{"compound": "YAuIn5", "space_group": "P4/mmm", "method": "HSE06", "calculated band gap Eg [eV]": 0.00}
{"compound": "CuNiLaSi2", "space_group": "I-4m2", "system": "lattice fixed to that of ZrNiCuSi2", "method": "r2SCAN", "average DOS within approximately ±0.2 eV of the Fermi level [states/eV per atom]": 0.539, "ħω_p (directional average) [eV]": 4.548, "ab-plane unscreened plasma frequency [eV]": 4.151, "unscreened plasma frequency along c [eV]": 5.254, "orientationally averaged ρλ figure of merit [10⁻¹⁶ Ω m²]": 10.99, "ab-plane ρ × λ [10⁻¹⁶ Ω m²]": 11.32}
{"compound": "PdNbGe", "space_group": "P-6m2", "method": "r2SCAN", "electron-phonon resistivity at 300 K [uOhm cm]": 50.2}
{"compound": "Cu2CaSe2", "space_group": "P-3m1", "method": "HISS+SOC", "remark": "without LO-TO splitting", "maximum zone-center phonon frequency (no LO-TO splitting) [1/cm]": 219}
{"compound": "Cu3Ti", "space_group": "Fm-3m", "method": "MS-PBEl", "mean atomic volume [Å3/atom]": 12.6}
{"compound": "PbAl4", "space_group": "I4/m", "method": "PBEsol", "average DOS within approximately ±0.2 eV of the Fermi level [states/eV per atom]": 0.452}
{"compound": "FrCdCl3", "space_group": "Pm-3m", "method": "PBEsol", "Voigt–Reuss–Hill shear modulus [GPa]": 16.74, "Hill-averaged Young's modulus [GPa]": 43.50, "second-order elastic constant C11 [GPa]": 64.11, "second-order elastic constant C12 [GPa]": 22.04, "second-order elastic constant C44 [GPa]": 14.36}
{"compound": "GaPt2Hf2Sb", "space_group": "I-42d", "method": "PBEsol", "second-order elastic constant C13 [GPa]": 119.7, "second-order elastic constant C33 [GPa]": 219.5, "second-order elastic constant C44 [GPa]": 77.08, "Poisson's ratio from the Hill-averaged bulk and shear moduli": 0.315, "longitudinal acoustic velocity (polycrystalline average) [km/s]": 4.311, "transverse wave speed cT in a polycrystalline solid [km/s]": 2.241}
{"compound": "Bi2Se2Te", "space_group": "I4/mmm", "method": "PBEsol", "remark": "without LO-TO splitting", "maximum zone-center phonon frequency (no LO-TO splitting) [1/cm]": 179, "experiment": "Bi2Se2Te (alloy, rhombohedral tetradymite, mixed Se/Te outer layers, R-3m): highest zone-centre phonon 165 cm⁻¹ (Raman spectroscopy)"}
{"compound": "TiLa2FeO6", "space_group": "P21/c", "method": "PBEsol", "mean atomic volume [Å3/atom]": 12.1}
{"compound": "W2IrNi", "space_group": "Pmm2", "system": "+3% uniaxial strain along [100], other dimensions held", "method": "PBEsol", "remark": "without LO-TO splitting", "maximum zone-center phonon frequency (no LO-TO splitting) [1/cm]": 219}
{"compound": "Nb2TiCN2", "space_group": "Cm", "method": "SevenNet-l3i5 (machine-learned potential)", "E_f [eV/atom]": -0.86}
{"compound": "CaBaCO3F2", "space_group": "P63/mmc", "method": "PBEsol", "direction-averaged hole mass mh (harmonic mean) [m0]": 1.247, "Voigt–Reuss–Hill shear modulus [GPa]": 34.87, "Hill-averaged Young's modulus [GPa]": 88.20, "Poisson's ratio from the Hill-averaged bulk and shear moduli": 0.265, "longitudinal acoustic velocity (polycrystalline average) [km/s]": 5.013}
{"compound": "ZnYLaCa", "space_group": "I4/mmm", "method": "PBEsol", "K0 [GPa]": 33}
{"compound": "Al2Ga5P3Sb4", "space_group": "R3m", "system": "P = 4.5 GPa", "method": "HSE06", "calculated band gap Eg [eV]": 0.26}
{"compound": "Mg2HgZnS4", "space_group": "R3m", "method": "PET-MAD-S 1.6 (machine-learned potential)", "remark": "without LO-TO splitting", "maximum zone-center phonon frequency (no LO-TO splitting) [1/cm]": 403}
{"compound": "AuTa", "space_group": "P4/mmm", "method": "r2SCAN", "average DOS within approximately ±0.2 eV of the Fermi level [states/eV per atom]": 0.609, "mean Fermi velocity ⟨vF⟩ [10⁵ m/s]": 6.724, "ħω_p (directional average) [eV]": 6.858, "ab-plane unscreened plasma frequency [eV]": 7.523, "unscreened plasma frequency along c [eV]": 5.283, "orientationally averaged ρλ figure of merit [10⁻¹⁶ Ω m²]": 7.887}
{"compound": "AgMgP", "space_group": "P4/nmm", "method": "LDA", "remark": "doubtful: it includes the strain energy of another functional's geometry", "E_f [eV/atom]": -0.30}
{"compound": "ordered Ba0.5Ca0.5F", "space_group": "R-3m", "method": "r2SCAN", "remark": "without LO-TO splitting", "maximum zone-center phonon frequency (no LO-TO splitting) [1/cm]": 312}
{"compound": "K2GeBr4", "space_group": "C2/m", "system": "(001)-plane biaxial strain: +1%", "method": "r2SCAN", "remark": "without LO-TO splitting", "maximum zone-center phonon frequency (no LO-TO splitting) [1/cm]": 145}
{"compound": "Au2Nb", "space_group": "P6/mmm", "system": "P = 12 GPa", "method": "HSE06", "average DOS within approximately ±0.2 eV of the Fermi level [states/eV per atom]": 0.213, "mean Fermi velocity ⟨vF⟩ [10⁵ m/s]": 7.928}
{"compound": "PdCs2S2", "space_group": "Immm", "method": "PET-OMAD-S (machine-learned potential)", "K0 [GPa]": 34}
{"compound": "Mg2Si2PSbAs2", "space_group": "C2", "method": "OFR2", "E_f [eV/atom]": -0.29}
{"compound": "TiSiC2", "space_group": "R3m", "method": "LDA", "remark": "doubtful", "direction-averaged hole mass mh (harmonic mean) [m0]": 1.754}
{"compound": "ZnBa2H6", "space_group": "P-3m1", "system": "(0001)-plane biaxial strain: +1.2%", "method": "r2SCAN", "remark": "without LO-TO splitting", "maximum zone-center phonon frequency (no LO-TO splitting) [1/cm]": 1208}
{"compound": "AuAg3", "space_group": "P63/mmc", "method": "HSE06", "calculated band gap Eg [eV]": 0.00}
{"compound": "AgYSrSe3", "space_group": "Cmcm", "method": "HLE16", "me* [m0]": 0.90}
{"compound": "Al2Ti6C", "space_group": "P4/mmm", "method": "HSE06", "average DOS within approximately ±0.2 eV of the Fermi level [states/eV per atom]": 0.620, "Voigt–Reuss–Hill shear modulus [GPa]": 92.65, "Hill-averaged Young's modulus [GPa]": 228.9, "second-order elastic constant C11 [GPa]": 270.4, "second-order elastic constant C12 [GPa]": 85.09, "second-order elastic constant C13 [GPa]": 94.56}
{"compound": "Au4Ti", "space_group": "I4/m", "system": "[100] axis strained uniaxially by +0.75%", "method": "HSE06", "mean atomic volume [Å3/atom]": 16.9}
{"compound": "InGa3AlP5", "space_group": "Cm", "method": "r2SCAN-L", "remark": "doubtful: it includes the strain energy of another functional's geometry", "energy of mixing ΔE_mix (reference states: Ga4AlP5 and In4AlP5, both in space group Imm2) [meV atom⁻¹]": 11.73}
{"compound": "W2TaHfSi2", "space_group": "Fmm2", "method": "r2SCAN", "lowest q = 0 optical phonon frequency ν_opt (minus sign if imaginary) [1/cm]": 90.38}
{"compound": "FeRuHfSc", "space_group": "F-43m", "method": "HSE06", "remark": "without LO-TO splitting", "maximum zone-center phonon frequency (no LO-TO splitting) [1/cm]": 274}